Simulation summary

HSE03 run on BaMg2Au2 [I4/mmm, no. 139] finished: computed band gap = 0.00 eV
r²SCAN run on HfTiMoPd [P4mm, no. 99], (001) biaxial strain, ε = +2.4% finished: strain normal to the (001) plane = -1.760 %
PET-MAD-S 1.6 (machine-learned potential) run on YIr2In [P63/mmc, no. 194], uniaxially strained by +1.5% along [1-100] finished: volume = 19.7 Å³/atom
r2SCAN+rVV10 run on P4SO6 [P21/c, no. 14], pressure: 3 GPa finished: volume = 13.7 Å³/atom
r²SCAN run on La4NiO8 [Cmmm], +1% uniaxial strain along [001], other dimensions held finished: mean distance to the nearest neighbour = 2.093 Å, shortest distance from Ni to its first shell of neighbours = 1.830 Å, longest distance from Ni to its first shell of neighbours = 2.002 Å
GGA-PBEsol run on Rb3TaCO8 [Cm] finished: formation energy = -1.82 eV/atom
r2SCAN+rVV10 run on PbBi2Te2Se2 [P2/m], +3% uniaxial strain along [100] finished: volume = 32.4 Å³/atom
rVV10 run on TiBi4 [Ibam, no. 72] finished: density of states within about 0.4 eV of the Fermi level = 0.745 states/eV per atom
r²SCAN run on Ti3RuCoCu [I4/mmm], -1.5% biaxial strain in the (001) plane finished: net magnetic moment = 0.09 μB/atom
B1WC run on CuAlBr4 [I-4] finished: computed band gap = 4.03 eV; vs experiment: CuAlBr4 (P-42c): optical gap = 4.39 eV (powder, diffuse reflectance onset)
r²SCAN run on C26H18Se2 [P-1, no. 2] (remark: doubtful) finished: hole mass (harmonic mean over directions) = 3.898 m_e
r²SCAN run on BaSrMnZn2As2O2 [I4mm, no. 107] finished: volume = 18.6 Å³/atom
GLLB-SC run on GaAl6NAs6 [Cm, no. 8], uniaxially strained by -1.2% along [100] finished: computed band gap = 1.32 eV
PBEsol+DMFT run on Fe2CoGe [F-43m, no. 216], uniaxially strained by +1% along [001] finished: computed band gap = 0.00 eV
rev-vdW-DF2 run on In3Ga3S2Te4 [Cm, no. 8] finished: formation energy = -0.37 eV/atom
GW (G0W0@r2SCAN) run on Na2SnCl4I2 [I4/mmm] finished: computed smallest direct gap = 4.008 eV, median energy of the optical transitions = 9.974 eV